ordered Ba0.5Sr0.5YAlTiO6 in Cm, monoclinic by at 0 K, r2SCAN -> largest clamped electro-optic coefficient 23.21 pm/V, clamped n³r along the optimal direction 245.3 pm/V, max. n³r^S/ε (ε parallel to the field) 4.25 pm/V
HgGa2SiAs4 in I-42m, tetragonal by HSE06 -> calculated energy band gap 1.0 eV
Mg2NbO2F3 in Pnma, orthorhombic by HSE06 -> calculated direct gap E_g^dir 0.76 eV
kesterite Ag2ZnGeSe4, temperature: 600, bands: hse06, carriers: electrons, doping: 19 by strained cells' stresses (r2SCAN) -> longitudinal elastic constant c_l (input to AMSET) 76 GPa
ZnAl2SnN4 in P-42m, (110) surface by r2SCAN -> surface energy σ 2.1 J/m²
AlHSe in P42/mmc, tetragonal by r2SCAN -> density ρ 3.91 g/cm3, ΔE vs. competing phases 13 meV atom⁻¹, E_coh 3.40 eV atom⁻¹
Ca3CdO4 in I4/mmm, tetragonal, temperature: 300 by r2SCAN -> lattice thermal conductivity along the c axis at 300 K (BTE, r2SCAN) 12.48 W m-1 K-1
ordered W0.5Mo0.5O3 in R3, rhombohedral by r2SCAN -> modulus of rigidity 26 GPa, tensile modulus 63 GPa
TlSn2SbTe2 in P-3m1, trigonal, spin-orbit: if heavy by Eliashberg theory (on r2SCAN's linear response, with PBEsol's spin-orbit correction) -> clean-limit coherence length (r2SCAN, with any SOC correction) 57 nm, relative spread of the superconducting gap over the Fermi surface (r2SCAN, with any SOC correction) 25 %, λ × mean-squared phonon energy from r2SCAN (SOC correction included, if any) 82 meV²
Cu3SiSe3 in R-3 by r2SCANh -> total (electronic + ionic) dielectric constant 12
Ba2GaN2 (105) surface in I4/mmm, tetragonal by r2SCAN+rVV10 -> vacuum work function 2.5 eV
SrScS2 in R-3m, rhombohedral by r2SCAN -> ΔH_f -2.2 eV atom⁻¹
Cs2BrCl5 in P21/m, (010) surface by r2SCAN -> surface energy σ 0.1 J/m²
PaOs3B (110) surface in Pm-3m, cubic by r2SCAN -> vacuum work function 4.5 eV
Li2HfTiRhIrGeSi in R3m by HSE06 -> calculated direct gap E_g^dir 2.07 eV
Bi4In8Ga4O21 in Cm, monoclinic, wavelength: 633, thickness: 10 by PBEsol, from the optical spectrum -> plasma frequency of the Drude term 3.80 eV
MgAl4SiP6 in I212121, orthorhombic by r2SCAN -> density ρ 2.33 g/cm3, ΔE vs. competing phases 22 meV atom⁻¹, E_coh 4.08 eV atom⁻¹
RuOsTe2S2 in Pc, monoclinic by optB86b-vdW -> cell volume per atom 19 Å³ per atom
DyBO3 in R-3c, rhombohedral, temperature: 300 by Boltzmann equation in r2SCAN -> κ_l,avg (300 K, phonon BTE, r2SCAN) 4.44 W m-1 K-1, smallest principal value of the lattice thermal conductivity tensor at 300 K calculated with the r²SCAN functional 4.40 W m-1 K-1, ratio of κ_L in the most conductive direction to that in the least conductive at 300 K (Boltzmann transport, r²SCAN) 1.04, mean phonon Γ/ω at 300 K (r2SCAN BTE) 2.60 %, coherence fraction κ_C/(κ_P + κ_C) at 300 K from r2SCAN BTE calculations 7.00 %
WAs2Te2 in P3m1, trigonal, start: r²SCAN by G₀W₀@r2SCAN -> minimum direct gap from r²SCAN-based G₀W₀ 1.30 eV, minimum direct gap minus fundamental gap from G0W0 on top of r2SCAN 0.23 eV
SnAs2 in Pbam, orthorhombic, temperature: 300 by derived from AMSET without the carriers' screening of phonons (r2SCAN's bands fitted to HSE06's, with spin-orbit coupling), and from the phonons' Boltzmann equation (r2SCAN+rVV10) -> peak dimensionless figure of merit for electron carriers at 300 K with the calculated phonon thermal conductivity κ_ph 0.10
NbS3-I in P-1 by r2SCAN+rVV10 -> net spin moment 0.0 μB per atom
NbB12 (110) surface in Fm-3m, cubic, alternative termination by r2SCAN -> surface energy σ 2.5 J/m²
karrooite (MgTi2O5) by r2SCAN -> high-frequency relative permittivity 5.02, lowest Γ-point optical vibrational wavenumber 59 cm^-1, frequency of the highest optical mode at the Γ point (LO–TO splitting included) 923 cm^-1, average polar-mode frequency ⟨ω⟩ 119 cm^-1, smallest eigenvalue of the total (electronic + ionic) static dielectric tensor 21.8
Ti4NbCN4 in P63mc by r2SCAN with the coupling to phonons -> r2SCAN Sommerfeld coefficient 19.64 mJ/(mol K²)
Hg2Ni3O8 in C2/m, monoclinic by r2SCAN+U -> modulus of rigidity 47 GPa, tensile modulus 129 GPa
BaLa3LuSi3O13 (0001) surface in P63, hexagonal by r2SCAN (remark: may be polar) -> surface energy σ 1.1 J/m²
WSb2O6 in Pmn21, orthorhombic by r2SCAN -> cell volume per atom 14 Å³ per atom; vs lab value: WSb2O6 (P-1): volume 14.04 Å³/atom (295 K, diffraction)
Sc2Ni2SnTe (110) surface in P-4m2, tetragonal, spin-restricted by r2SCAN+rVV10 -> surface energy σ 1.7 J/m²
Cs2K4Pd3C6 in C2221, orthorhombic, temperature: 300 by r2SCAN -> lattice thermal conductivity along the c axis at 300 K (BTE, r2SCAN) 0.41 W m-1 K-1
CaTa2O6 in Pbcn, orthorhombic by r2SCAN -> cell volume per atom 13 Å³ per atom; vs lab value: CaTa2O6 (Pnma): volume 12.41 Å³/atom (diffraction)
AlWO4 in C2/m, monoclinic, temperature: 300 by Boltzmann equation in r2SCAN -> directionally averaged lattice contribution to the thermal conductivity at 300 K (DFT, r2SCAN) 32.8 W m-1 K-1, minimum over directions of the lattice thermal conductivity κ_l at 300 K from r2SCAN Boltzmann transport 19.39 W m-1 K-1, ratio of κ_L in the most conductive direction to that in the least conductive at 300 K (Boltzmann transport, r²SCAN) 2.32, mean phonon Γ/ω at 300 K (r2SCAN BTE) 0.88 %, coherence fraction κ_C/(κ_P + κ_C) at 300 K from r2SCAN BTE calculations 1.46 %